Simulation summary

| crystal | symmetry | case | method | remark | mean atomic volume [Å3/atom] | experiment |
|---|---|---|---|---|---|---|
| Fe2PtPd intermetallic | I4/mmm | - | DFT-PBEsol | - | 13.3 | - |
| gallium aluminum phosphide Ga2AlP3 | Cm | - | SevenNet-0 (machine-learned potential) | - | 20.9 | - |
| zirconium molybdenum nitride ZrMo3N4 | P-3m1 | - | DFT-PBEsol | - | 10.3 | - |
| rock-salt TiC | - | under 2 GPa pressure | DFT-r2SCAN | - | 10.1 | TiC (Fm-3m) at ambient pressure: volume = 10.13 Å³/atom (diffraction) |
| lead zinc telluride PbZnTe2 | P3m1 | - | DFT-PBEsol | - | 27.6 | - |
| Zr2GeSiO8 | I-4 | - | PET-OMat-S (machine-learned potential) | - | 10.4 | - |
| ordered ZrS0.5Se1.5 | P-3m1 | ordering with P-3m1 symmetry, 12% of pairs unlike | GFN1-xTB (tight binding) | doubtful: it relaxed to a cell whose proportions differ from the given one's by over 8% | 23.8 | - |
| CsCl-type AlPd | - | - | DFT-PBE | - | 14.7 | - |
| titanium tantalum carbide TiTaC2 | P4/mmm | - | DFT-PBEsol | - | 10.5 | - |
| In3P2As | P3m1 | - | PBE+D3 | - | 27.1 | - |
| SnMgO2 | P4mm | - | optB88-vdW | - | 18.2 | - |
| potassium iron chromium oxide KFeCr2O8 | C2/m | - | SevenNet-l3i5 (machine-learned potential) | - | 16.3 | - |
| InGa3As2Sb2 | Cmm2 | - | SevenNet-0 (machine-learned potential) | - | 28.3 | - |
| KAuSeO6 | P312 | under 12 GPa pressure | PBEsol+D3 | - | 12.4 | - |
| cobalt silver aluminum arsenide Co2Ag2AlAs | P3m1 | - | PET-OMat-S (machine-learned potential) | - | 15.3 | - |
| Pb11Bi intermetallic | Pmm2 | uniaxial strain ε = -0.8% along [001] | optB88-vdW | - | 33.5 | - |
| 1T-HfS2 | P-3m1 | - | rev-vdW-DF2 | - | 21.9 | - |
| Ta4GeC3 | P-43m | - | PET-OMAD-S (machine-learned potential) | - | 15.9 | - |
| In2SbI | P63mc | -1% biaxial strain in the (0001) plane | PBE+D3(BJ) | - | 39.5 | - |
| CuAu-I-type PtMn | - | - | CHGNet 0.3.0 (machine-learned potential) | not the ground state; doubtful: it relaxed to a cell whose proportions differ from the given one's by over 8% | 15.0 | volume = 14.66 Å³/atom (diffraction) |
| tantalum niobium nitride TaNb5N6 | P-6m2 | -1.2% (0001) biaxial strain | DFT-PBE | - | 10.5 | - |
| MgPtAgGa intermetallic | F-43m | - | rev-vdW-DF2 | - | 16.3 | - |
| Sn2GeSiO8 | Cmmm | +3% (001) biaxial strain | MACE-MPA-0 (machine-learned potential) | - | 11.1 | - |
| In3ScO6 | R3 | - | DFT-PBE | - | 13.1 | - |